Calculated properties

Crystal	Symmetry	Theory	Remark	Result	experiment
Zn3TeSe2	I212121	SevenNet-l3i5 (machine-learned potential)	-	arithmetic mean of the Voigt and Reuss shear moduli 23.62 GPa; modulus of elasticity (Hill average) 62.41 GPa; largest normal-mode wavenumber at the simulation cell's Brillouin-zone center 203.9 cm⁻¹; ΔE<sub>mix</sub> vs. P6422 ZnTe and P6422 ZnSe 11.88 meV per atom; Poisson's ratio (Hill) 0.321; longitudinal acoustic velocity (polycrystalline average) 3.948 km/s	-
BaMo<sub>2</sub>F<sub>8</sub>	Immm, no. 71	SevenNet-l3i5 (machine-learned potential)	not the ground state	arithmetic mean of the Voigt and Reuss shear moduli 18.27 GPa; modulus of elasticity (Hill average) 47.67 GPa; Poisson's ratio (Hill) 0.305; longitudinal acoustic velocity (polycrystalline average) 3.799 km/s; shear sound speed (polycrystalline) 2.014 km/s; Debye temperature derived from elastic moduli 265.2 K	-
InHfZr<sub>4</sub>N<sub>4</sub>	Cm, no. 8	PET-MAD-S 1.6 (machine-learned potential)	-	arithmetic mean of the Voigt and Reuss shear moduli 72.71 GPa; modulus of elasticity (Hill average) 189.4 GPa; largest normal-mode wavenumber at the simulation cell's Brillouin-zone center 570.9 cm⁻¹; ΔE<sub>mix</sub> vs. C2/m InHf<sub>5</sub>N<sub>4</sub> and C2/m InZr<sub>5</sub>N<sub>4</sub> -0.219 meV per atom; Poisson's ratio (Hill) 0.303; longitudinal acoustic velocity (polycrystalline average) 5.679 km/s	-
Yb2Ni4As3P	Amm2	r2SCAN	-	arithmetic mean of the Voigt and Reuss shear moduli 52.70 GPa; modulus of elasticity (Hill average) 136.9 GPa; ΔE<sub>mix</sub> vs. I4/mmm YbNi<sub>2</sub>P<sub>2</sub> and I4/mmm YbNi<sub>2</sub>As<sub>2</sub> 1.845 meV per atom; Poisson's ratio (Hill) 0.299; longitudinal acoustic velocity (polycrystalline average) 4.507 km/s; shear sound speed (polycrystalline) 2.414 km/s	-
Pt<sub>2</sub>ZnSi<sub>2</sub>	C2/m, no. 12	MACE-MPA-0 (machine-learned potential)	-	arithmetic mean of the Voigt and Reuss shear moduli 50.33 GPa; modulus of elasticity (Hill average) 135.7 GPa; Poisson's ratio (Hill) 0.349	-
wolframite-type FeVO<sub>4</sub>	-	PBEsol	not the ground state	arithmetic mean of the Voigt and Reuss shear moduli 58.67 GPa; modulus of elasticity (Hill average) 158.7 GPa; largest on-site spin moment 3.638 μB; Poisson's ratio (Hill) 0.352; longitudinal acoustic velocity (polycrystalline average) 7.285 km/s; shear sound speed (polycrystalline) 3.478 km/s	FeVO4 (P-1): ordered moment = 4.51 μB (for Fe, the largest of three sites, along the ellipse's major axis, at 2 K, by neutron diffraction)
delafossite AgInO2	R-3m	SevenNet-l3i5 (machine-learned potential)	-	arithmetic mean of the Voigt and Reuss shear moduli 28.39 GPa; modulus of elasticity (Hill average) 78.47 GPa; elastic constant C<sub>11</sub> 152.1 GPa; elastic constant C<sub>12</sub> 71.03 GPa; elastic constant C<sub>13</sub> 78.45 GPa; elastic constant C<sub>33</sub> 275.3 GPa	-
ScAlTe<sub>3</sub>	R-3, no. 148	r2SCAN	-	arithmetic mean of the Voigt and Reuss shear moduli 22.81 GPa; modulus of elasticity (Hill average) 57.57 GPa; elastic constant C<sub>11</sub> 75.09 GPa; elastic constant C<sub>12</sub> 24.11 GPa; elastic constant C<sub>13</sub> 22.51 GPa; elastic constant C<sub>33</sub> 74.32 GPa	-